Computed values

Calculations on LiMo3S6 in P-3m1 with RPBE yield a computed VBM–CBM gap of 0.00 eV. With PBE, we obtain for In3Ag5O4 in C2/m an average distance from the Ag site to its 2 nearest neighbors of 2.096 angstrom. With PBE, we obtain for w-AlN (uniaxial ε_[112̄0] = +1.5%, ε_⊥ = 0) an E_strain of 2.665 meV atom⁻¹ and a σ (uniaxial, tension positive) of 5.380 GPa. Calculations on BiRuO3 in P4mm with PBEsol yield a ΔE_f of -0.91 eV/atom. With PET-MAD-S 1.6 (machine-learned potential), we obtain for Mg₂CdZnSe₄ in Pm, #6 (-2% [100] uniaxial strain) (remark: without LO-TO splitting) an ω_max(Γ) of 297 cm^-1. With PBE+D4, we obtain for AlSb in F-43m a volume of 29.1 Å³ per atom. In the lab, it shows a volume of 28.86 Å³/atom (diffraction). Calculations on Li₂MnInF₇ in Imma, #74 with PBE+U yield a volume of 13.9 Å³ per atom. With HSE06@PBE, we obtain for Cs₂Ba₂Cl₃Br₃ in P4̄m2, #115 a computed minimum direct energy gap of 5.219 eV. With WC, we obtain for m-HfO₂ a computed minimum direct energy gap of 3.990 eV. Measurements on it find a smallest direct gap of 5.61 eV (monoclinic, powder, 300 K, diffuse reflectance). Calculations on a free-standing 2D crystal of WMoS₂Se₂ (strained +0.75% along both in-plane axes) with HSE06@PBE yield a computed minimum direct energy gap of 1.928 eV. With PET-MAD-S 1.6 (machine-learned potential), we obtain for SnGeN₂ in Ima2, #46 (shear strain of +3.6% between the [001] and [100] directions) an E_strain of 2.889 meV atom⁻¹ and a shear stress τ of 1.876 GPa. Calculations on 8H-SiC ((0001) biaxial strain, ε = +1.6%) with PBE+D3 yield a CBM effective mass of 0.38 mₑ. Measurements on unstrained SiC (phase not stated) find an electron mass of 0.6 m_e. With PET-OMat-S (machine-learned potential), we obtain for In₇Ga in Cmmm, #65 (+0.75% [100] uniaxial strain) a volume of 26.3 Å³ per atom. Calculations on SnC in F4̄3m, #216 (lattice fixed to that of TiC) with PBEsol yield a K_0 of 321 GPa. Calculations on AsCoO₃ in P4mm, #99 (at a pressure of 6 GPa) with PBEsol yield a computed VBM–CBM gap of 0.00 eV. With r²SCAN, we obtain for In₂AuP₃ in P3m1, #156 a N(E) within ~0.2 eV of E_F of 0.468 states/eV per atom. Calculations on CaCu₂O₂ in I4₁/amd, #141 (-1.6% [110] uniaxial strain) with MACE-MPA-0 (machine-learned potential) yield a volume of 13.5 Å³ per atom. With r²SCAN, we obtain for Rb₂Ag₂SiGeO₆ in C2, #5 (lattice fixed to that of K₂Ag₂SiGeO₆) a computed VBM–CBM gap of 1.95 eV. With EAM (force field), we obtain for Ni3Pd in P-6m2 (remark: without LO-TO splitting) an ω_max(Γ) of 287 cm^-1. Calculations on CuCrS₂ in R3̄m, #166 (-2% [0001] uniaxial strain) with PBEsol yield a CBM effective mass of 0.75 mₑ. With r²SCAN, we obtain for a free-standing 2D crystal of NiPtO₄ (strained +1% along both in-plane axes) a computed minimum direct energy gap of 0.709 eV. With LDA, we obtain for YSi₂TaO₈ in I4̄m2, #119 a K_0 of 232 GPa. With PBE, we obtain for WAs in P6₃mc, #186 a volume of 17.5 Å³ per atom. Calculations on Au₃Ag₃Sn₂ in Pmm2, #25 with rSCAN (remark: doubtful: it includes the strain energy of another functional's geometry) yield a ΔE_f of -0.01 eV/atom. With rVV10, we obtain for Ta₂N in P6₃/mmc, #194 (lattice fixed to that of Re₂N) a computed VBM–CBM gap of 0.00 eV. Experiment gives unstrained Ta2N (hexagonal, P63/mmc) a band gap of 0 eV (metallic, no gap). With SevenNet-0 (machine-learned potential), we obtain for Pb₂TiSnO₆ in P4/mmm, #123 a volume of 13.3 Å³ per atom. Calculations on Ru₂Si in Pnma, #62 ((100) biaxial strain, ε = +1%) with r²SCAN yield a volume of 13.1 Å³ per atom. With PBEsol, we obtain for TiNbN₂ in P4/mmm, #123 (+0.8% [001] uniaxial strain) a cell parameter a of 3.041 angstrom, a unit-cell edge length c of 4.325 angstrom, a crystallographic density D_x of 7.009 g/cm^3, an avg. NN distance r_NN of 2.150 angstrom, a shortest Ti nearest-neighbour distance of 2.150 angstrom and a longest Ti bond length in the first coordination shell of 2.162 angstrom. Calculations on Ti₂Pt₂AlP in R3m, #160 with LDA yield a ΔE_f of -0.93 eV/atom. With PBE, we obtain for zinc-blende InN a volume of 16.3 Å³ per atom. In experiments on InN (P63mc), the volume is 15.39 Å³/atom (diffraction). With MACE-MPA-0 (machine-learned potential), we obtain for Y₂BiTaO₇ in Imma, #74 (remark: without LO-TO splitting) an ω_max(Γ) of 955 cm^-1. Calculations on PbCdS₂ in Cm, #8 (-1.5% [001] uniaxial strain) with PBE yield an E_strain of 0.997 meV atom⁻¹ and a σ (uniaxial, tension positive) of -0.876 GPa.